Within rVV10, NbW4PtAl2 (space group Pm, #6) is found to have an atomic volume of 16.2 Å³ per atom.
CsRbPdH4 (space group I-4m2, #119) was studied in PBEsol, where its atomic volume equals 22.3 Å³ per atom.
In the lab, TiAu (Pm-3m) shows a volume of 17.23 Å³/atom (diffraction). Within r2SCAN+rVV10, B2 TiAu is found to have an atomic volume of 17.1 Å³ per atom.
AgSn (space group P4mm) was studied in r2SCAN, where its atomic volume equals 22.0 Å³ per atom.
Within PBEsol, FrNa2Ag3Sb2 (space group R-3m, #166) is found to have an atomic volume of 29.5 Å³ per atom.
Within HSE06, Mo3Au2 (space group I4/mmm, #139) is found to have an atomic volume of 16.4 Å³ per atom.
Li2InBS4 (space group I-4, #82) was studied in optPBE-vdW, where its atomic volume equals 19.2 Å³ per atom.
C2H5F6N2Bi (space group P21/c, #14) was studied in LDA, where its atomic volume equals 10.2 Å³ per atom.
Within PBEsol, Tl6WO12 (space group R-3) is found to have an atomic volume of 13.6 Å³ per atom.
Ag3Ge (space group Pm-3m, #221) was studied in PET-OMat-S (machine-learned potential), where its atomic volume equals 17.9 Å³ per atom.
Within MACE-MPA-0 (machine-learned potential), TiGeSi2O8 (space group Pm, #6) is found to have an atomic volume of 9.1 Å³ per atom.
TiRu2MoN4 (space group P3m1, #156) was studied in PBEsol, where its atomic volume equals 9.8 Å³ per atom.
Within PET-OMat-S (machine-learned potential), TiCo4Cu3 (space group I4/mmm, #139) (external pressure of 9 GPa) is found to have an atomic volume of 11.1 Å³ per atom.
Experimentally, BaIn2O4 (P21/c) has a volume of 14.68 Å³/atom (diffraction). Within rev-vdW-DF2, BaIn2O4 (space group R-3m, #166) is found to have an atomic volume of 17.4 Å³ per atom.
LaFeSi3 (space group I4mm) was studied in MS-PBEl, where its atomic volume equals 16.8 Å³ per atom.
Within r2SCAN, CsK2AsO4 (space group I-42m, #121) (uniaxial strain ε = -0.5% along [110]) is found to have an atomic volume of 20.2 Å³ per atom.
Within rigid-ion Morse (force field), Mg2TiO4 (space group Imma, #74) (ε_biax = -2.4% in the (010) plane) is found to have an atomic volume of 10.6 Å³ per atom.
Bi2AlS4I (space group C2/m, #12) (ε_biax = +1% in the (001) plane) was studied in PBEsol, where its atomic volume equals 25.7 Å³ per atom.
Zr3AlTe (space group Cmcm, #63) was studied in PBEsol, where its atomic volume equals 23.5 Å³ per atom.
In5P2Bi2Sb (space group C2, #5) was studied in PBEsol, where its atomic volume equals 31.4 Å³ per atom.
Within r2SCAN, TaTiW4 (space group C2/m, #12) (uniaxial strain ε = +0.8% along [010]) is found to have an atomic volume of 16.3 Å³ per atom.
Within PET-OMAD-S (machine-learned potential), Hf3GeO (space group Cmcm, #63) (uniaxial strain ε = +2.4% along [100]) is found to have an atomic volume of 15.9 Å³ per atom.
Pb5SSe4 (space group C2/m, #12) (ε_biax = +2% in the (001) plane) was studied in PBEsol, where its atomic volume equals 28.5 Å³ per atom.
Within r2SCAN, Ti3Rh2Cu (space group P-3m1, #164) is found to have an atomic volume of 14.7 Å³ per atom.
NiGe4 (space group P3121, #152) was studied in SevenNet-0 (machine-learned potential), where its atomic volume equals 17.3 Å³ per atom.
LuScTa2O8 (space group P2, #3) was studied in SevenNet-l3i5 (machine-learned potential), where its atomic volume equals 12.3 Å³ per atom.
Within optPBE-vdW, Mo3TaS7Te (space group Pm, #6) is found to have an atomic volume of 20.1 Å³ per atom.
Within vdW-DF-cx, BaSb (space group P-62m, #189) is found to have an atomic volume of 42.1 Å³ per atom.
NbCoNiAl (space group P4/nmm) was studied in PBEsol, where its atomic volume equals 12.9 Å³ per atom.
Measurements on CH6BF4N3 (R3m) at ambient pressure find a volume of 9.73 Å³/atom (diffraction). Within rVV10, CH6BF4N3 (space group R3m, #160) (external pressure of 2 GPa) is found to have an atomic volume of 8.2 Å³ per atom.
AgRhSe2 (space group R-3m) was studied in MACE-MPA-0 (machine-learned potential), where its atomic volume equals 20.2 Å³ per atom.
Ag2CdGeSSe3 (space group Amm2, #38) was studied in PBEsol, where its atomic volume equals 24.8 Å³ per atom.